DFT results

InCd₂LiS₄ (Cm) by HSE06 => computed band gap 2.34 eV
Cu₂Y (Imma) by r2SCAN => shear modulus 18 GPa, Young's modulus 52 GPa
CaMgS2 (R-3m) by HSE06 => energy of formation -1.93 eV per atom
Li4Pr3Sn4 (Immm), (011) surface by r2SCAN (remark: on (011), N next to Pr, H to Pr and Sn) => barrier to splitting adsorbed NH3 in r2SCAN 1.14 eV, barrier to splitting gaseous NH3 in r2SCAN 0.21 eV, transition-state energy for splitting NH3 in r2SCAN 0.212 eV
Sn₇Be₈TiAs₁₂P₄(01-1) (P1) by r2SCAN (remark: may be polar) => surface energy 0.91 J/m²
BaZnSe₂O₆ (P2₁/c) by r2SCAN => energy of formation -1.59 eV per atom
ScCuS₂ (P3m1) by r2SCAN => volume 18.1 Å³ per atom [measured: volume = 18.40 Å³/atom (diffraction)]
CuZrP₂ (P4/nmm) by r2SCAN => net moment 0.00 μB per atom